First-principles data

betaII-Li₂FeSiO₄ / r²SCAN+U / cell volume per atom: 10.3 Å³/atom [expt.: volume 10.44 Å³/atom (diffraction)]
Ca2Cr2O5 (Ima2) / r²SCAN+U / theoretical density: 3.98 g/cc
BaSr5O6 (P4/mmm) / hybrid DFT (HSE06) / enthalpy of formation: -2.71 eV/atom
BaAg₂Hg₂S₄ (Pccm) / r²SCAN+rVV10 / theoretical density: 5.61 g/cc / E_coh: 3.10 eV/atom
Pd₃Ga (Pnma) / DFT (PBE) / rigidity modulus: 36.3 GPa / Young modulus: 101 GPa
KNiO₂ (C2/c) / DFT (r2SCAN) / largest local moment: 0.67 Bohr magnetons / saturation magnetization: 0.16 T / energy of the lowest non-ferromagnetic order relative to the ferromagnetic state: 0.0 meV per magnetic atom
BaAg₂SnS₄ (I222) / a Pourbaix diagram (r²SCAN+rVV10, with tabulated energies of ions and oxides) / maximum percentage of non-O, non-H atoms lost to dissolution or gas evolution at pH 7 from −0.7 to 0.7 V: 75 % / volume of O-bearing solid corrosion products normalised to the parent volume where the parent is least stable in the −0.7 to 0.7 V window at pH 7: 0.2 / maximum aqueous decomposition free energy ΔG_pbx between −0.7 and 0.7 V at pH 7: 1.96 eV/atom
Ca3Gd2Nb5N10 (R-3m) / DFT (r2SCAN) / bulk modulus K: 214 GPa
NaMnTiF₆ (P3̄1c) / DFT (r2SCAN) (remark: the magnetic order is undecided) / net magnetization: 0.00 μB/atom
LaZrGe₃ (P6₃/mmc) / DFT (r2SCAN) / net magnetization: 0.00 μB/atom
Li₂ZnTiO₄ (P2₁) / DFT (r2SCAN) / enthalpy of formation: -2.53 eV/atom
FeCoRuGe (P2₁/m) / DFT (r2SCAN) / net magnetization: 1.25 μB/atom [expt.: FeCoRuGe (F-43m): saturation moment per atom 1.25 μB (5 K, isothermal magnetisation)]
MoNiP₈ (P3̄1c) / DFT (PBE) / net magnetization: 0.00 μB/atom
KTa₂NbO₈ (Cmcm) / r²SCAN+rVV10 / enthalpy of formation: -2.97 eV/atom
HfTiSi (I4/mmm) / DFT (PBE) / theoretical density: 8.17 g/cc / E_coh: 6.14 eV/atom / DOS at the Fermi level: 0.92 per eV per atom
MnSn₂O₆ (P4₂/mnm) / DFT (PBE) / theoretical density: 6.22 g/cc / E_hull (compound itself excluded from the hull): 48 meV atom⁻¹ / E_coh: 4.81 eV/atom